Computed values

With PET-OMat-S (machine-learned potential), we obtain for cubic Ba$_2$AsSbS$_6$ (space group Fm$\bar{3}$m) a bulk modulus B$_0$ of 57 GPa. With r²SCAN, we obtain for monoclinic Ga$_2$PAs (space group Cm) (-1% isotropic strain within the (100) plane) a longest center-to-vertex distance in the P coordination polyhedron of 2.367 Å and an out-of-plane strain normal to (100) of 0.533 %. With mBJ, we obtain for tetragonal NaLaPb$_2$O$_6$ (space group I$\bar{4}$2m) a conduction-band effective mass of 0.27 m₀. Calculations on tetragonal Zr$_2$TiMoN$_4$ (space group I$\bar{4}$m2) (+2% isotropic strain within the (001) plane) with LDA yield a calculated E$_{gap}$ of 0.00 eV. Calculations on cubic Au$_3$NbSe$_4$ (space group P$\bar{4}$3m) with r²SCAN yield a directional harmonic mean hole mass ⟨1/m$_h$*⟩⁻¹ of 0.431 m₀, a modulus of rigidity (Hill average) of 17.28 GPa, a Hill Young's modulus E$_H$ of 44.28 GPa, an elastic stiffness c11 of 66.91 GPa and an elastic stiffness c12 of 17.19 GPa. With GGA-PBE, we obtain for Mg2PdZn (space group P4/mmm) (+0.5% uniaxial strain along [001]) a volume per atom of 17.0 A^3/atom. Calculations on hexagonal Co$_2$PdNi (space group P$\bar{6}$m2) with EAM (force field) yield an elastic stiffness c44 of 56.27 GPa, a Poisson's ratio (Voigt–Reuss–Hill average) of 0.343, a polycrystalline longitudinal elastic wave velocity v$_l$ of 5.130 km s⁻¹, a polycrystalline shear wave velocity of 2.509 km s⁻¹ and a θ$_D$ from the mean sound velocity of 364.6 K. Calculations on rhombohedral Sn$_4$Ge$_3$Si$_3$ (space group R3m) with GGA-PBE yield a volume per atom of 27.8 A^3/atom. Calculations on MgCdZn2S4 (space group Amm2) (+2.4% biaxial strain in the (010) plane) with GGA-PBEsol yield a conduction-band effective mass of 0.16 m₀. With BLYP, we obtain for pyrite FeS2 (space group Pa-3) (remark: doubtful) a directional harmonic mean hole mass ⟨1/m$_h$*⟩⁻¹ of 1.987 m₀. Calculations on tetragonal Sn$_2$ZrTiO$_6$ (space group P4/mmm) with GGA-PBEsol (remark: doubtful) yield a conduction-band effective mass of 0.73 m₀. With r²SCAN, we obtain for tetragonal ScH$_2$F (space group P4/mmm) a volume per atom of 15.1 A^3/atom. With GGA-PBEsol, we obtain for monoclinic GeHf$_2$O$_6$ (space group C2) a conduction-band effective mass of 0.58 m₀. Calculations on a sheet of HfS2 with LDA yield a calculated lowest direct band-gap energy E$_{dir}$ of 1.873 eV. With PBE+D3(BJ), we obtain for orthorhombic WMo$_3$S$_8$ (space group Imm2) (-0.5% isotropic strain within the (010) plane) (remark: doubtful) a conduction-band effective mass of 0.55 m₀. With PET-OMat-S (machine-learned potential), we obtain for tetragonal RhNiCu (space group I4mm) (+2% biaxial (001) strain at constant perpendicular cell length) a strain energy of 11.37 meV per atom and a direction-averaged in-plane stress σ$_{ip}$ (positive for tension) of 7.028 GPa. Calculations on tetragonal Ba$_3$ZrTi$_2$Se$_9$ (space group P4mm) (+2.4% isotropic strain within the (100) plane) with GGA-PBE yield an electronic DOS in a window of about ±0.4 eV centered on the Fermi energy of 0.234 states/eV per atom. Calculations on tetragonal ZrGeTe (space group P4/nmm) (uniaxial strain ∥ [001]: -1.2%) with r²SCAN+rVV10 yield a volume per atom of 21.5 A^3/atom. When unstrained ZrGeTe (P4/nmm) is measured, the volume is 21.42 Å³/atom (diffraction). With GGA-PBE, we obtain for hcp Cu (space group P6$_3$/mmc) (remark: doubtful: it includes the strain energy of another functional's geometry) an energy relative to bcc of -31.06 meV per atom. Calculations on orthorhombic TaNb$_2$C$_3$ (space group Immm) (+2% isotropic strain within the (001) plane) with PW91 yield a volume per atom of 11.6 A^3/atom. Calculations on orthorhombic Cr$_2$OSCl$_2$ (space group Pmm2) (lattice parameters set to Cr$_2$OSBr$_2$ values) with rev-vdW-DF2 yield a max. atomic spin moment m$_s$ of 2.978 μB. With rev-vdW-DF2, we obtain for trigonal GeGa$_4$Te$_7$ (space group P$\bar{3}$m1) a volume per atom of 26.8 A^3/atom. With PET-OMAD-S (machine-learned potential), we obtain for orthorhombic RuPdGe$_2$ (space group Pmc2$_1$) a bulk modulus B$_0$ of 164 GPa. Calculations on hexagonal Ge$_3$As$_4$ (space group P6$_3$/m) with r²SCAN yield a lowest optical phonon frequency at Γ (imaginary shown as negative) of -130.1 cm^-1. With LDA, we obtain for trigonal SnGeSi$_4$ (space group P3m1) a lowest optical phonon frequency at Γ (imaginary shown as negative) of 62.31 cm^-1. With PET-MAD-S 1.6+D3(BJ) (machine-learned potential), we obtain for monoclinic HgZnS$_2$ (space group Cm) (+1.6% isotropic strain within the (001) plane) a strain energy of 2.632 meV per atom and a direction-averaged in-plane stress σ$_{ip}$ (positive for tension) of 1.177 GPa. With PET-OMAD-S (machine-learned potential), we obtain for cubic Cd$_3$HgS$_4$ (space group P$\bar{4}$3m) a bulk modulus B$_0$ of 60 GPa. Calculations on CsCl-type NiMn (pressurized to 16 GPa) with GGA-PBE yield a N(E$_F$) of 0.800 states/eV per atom, an average Fermi velocity of 3.452 10⁵ m/s, a spin polarization near E$_F$ of -70.17 % and a max. atomic spin moment m$_s$ of 3.310 μB. With PBE+D3(BJ), we obtain for WSTe (space group P-6m2) a unit cell dimension a of 3.308 Å, a unit-cell parameter c of 12.94 Å, a ρ$_{calc}$ of 9.304 g cm⁻³, a mean nearest-neighbour (NN) spacing of 2.569 Å, a minimum distance from Te to its nearest neighbors of 2.696 Å and a longest center-to-vertex distance in the Te coordination polyhedron of 2.696 Å. With GGA-PBEsol, we obtain for monoclinic Co$_2$AgCu (space group P2/m) (+2.25% biaxial (001) strain at constant perpendicular cell length) an electronic DOS in a window of about ±0.2 eV centered on the Fermi energy of 1.093 states/eV per atom, an average Fermi velocity of 2.848 10⁵ m/s, a spin polarization near E$_F$ of -71.61 %, a max. atomic spin moment m$_s$ of 1.722 μB, a strain energy of 15.78 meV per atom and a direction-averaged in-plane stress σ$_{ip}$ (positive for tension) of 8.733 GPa. With MACE-MPA-0+D3(BJ) (machine-learned potential), we obtain for LiAlBiNbO6 (space group Pm) a volume per atom of 12.2 A^3/atom. Calculations on monoclinic Au$_5$Cu$_3$Sn$_8$ (space group C2/m) (-1.5% isotropic strain within the (001) plane) with r²SCAN yield an electronic DOS in a window of about ±0.4 eV centered on the Fermi energy of 0.333 states/eV per atom, a strain energy of 3.924 meV per atom and a direction-averaged in-plane stress σ$_{ip}$ (positive for tension) of -1.843 GPa.